First-principles data

We ran PBE+D3(BJ) on germanium carbide (P6$_{3}$/mmc, No. 194) and found that its computed band gap is 0.97 eV.

When CsNa$_{2}$CuS$_{2}$ (P4mm, No. 99) is calculated with HSEsol, the computed smallest direct gap is 1.531 eV.

When ordered CdSe$_{0.5}$Te$_{0.5}$ (P3m1, No. 156) (-0.5% biaxial strain parallel to (11$\bar{2}$0)) is calculated with LDA, the lowest optical phonon at the zone centre (negative if imaginary) is 28.06 cm⁻¹.

We ran r2SCAN on zinc arsenide (P4$_{2}$/nmc, No. 137) (constrained to the Zn$_{3}$P$_{2}$ lattice) and found that its computed band gap is 0.28 eV. When unstrained Zn3As2 (α) is measured, the band gap is 0.93 eV (298 K).

We ran PBE+D3(BJ) on SbVP$_{2}$Cl$_{2}$ (P$\bar{6}$m2, No. 187) and found that its density is 3.890 g/cm³, its mean distance to the nearest neighbour is 2.587 Å, its lattice constant a is 3.532 Å, its lattice constant c is 12.07 Å and its mean distance from the Cl site to its 3 nearest neighbours is 2.879 Å.

We ran GLLB-SC on Ti$_{2}$N$_{2}$O (Cmc2$_{1}$, No. 36) (+0.75% biaxial strain parallel to (010)) (remark: doubtful) and found that its hole mass (harmonic mean over directions) is 2.244 m_e.

We ran r2SCAN on BaPbZrSnO$_{6}$ (Pmmm, No. 47) and found that its computed band gap is 3.85 eV.

We ran PBE on NbPtSe$_{4}$ (P2/m, No. 10) and found that its density of states within about 0.2 eV of the Fermi level is 0.614 states/eV per atom.

We ran PBEsol on Sc$_{2}$PbSnO$_{6}$ (R3, No. 146) (shear strain of +6.75% between the [1$\bar{1}$00] and [11$\bar{2}$0] directions) and found that its energy relative to the unstrained cell is 11.66 meV/atom and its shear stress is 4.266 GPa.

When Tl$_{6}$AsSbO$_{6}$ (Cm, No. 8) (at a pressure of 2 GPa) is calculated with HSE06@PBE, the computed smallest direct gap is 1.946 eV.

We ran PET-OMat-S (machine-learned potential) on HgCd$_{2}$S$_{2}$Se (P3m1, No. 156) (-0.8% biaxial strain parallel to (0001)) and found that its volume is 27.4 Å³ per atom.

When Ta3N5 (Cmcm) (+1.6% biaxial strain in the (001) plane) is calculated with PET-OMat-S (machine-learned potential), the volume is 13.3 Å³ per atom. Experimentally, unstrained Ta3N5 (Cmcm) has a volume of 12.73 Å³/atom (diffraction).

We ran RPBE on ScAl$_{2}$ (Fd$\bar{3}$m, No. 227) (constrained to the DyAl$_{2}$ lattice) and found that its computed band gap is 0.00 eV. Experimentally, unstrained ScAl2 (C15 (Cu2Mg type), Fd-3m) has a band gap of 0 eV (a metal, no gap).

We ran PBE+D3 on LiAsSe2 (Cc) (remark: doubtful) and found that its electron effective mass is 0.28 electron masses.

We ran PBEsol on Sr2SnPbO6 (P4/mmm) and found that its formation energy is -1.99 eV per atom.

When Cu$_{3}$PS$_{3}$ (R3c, No. 161) is calculated with r2SCAN, the density is 4.333 g/cm³, the mean distance to the nearest neighbour is 2.192 Å, the lattice constant a is 10.06 Å, the lattice constant c is 8.329 Å and the mean distance from the Cu site to its 3 nearest neighbours is 2.247 Å.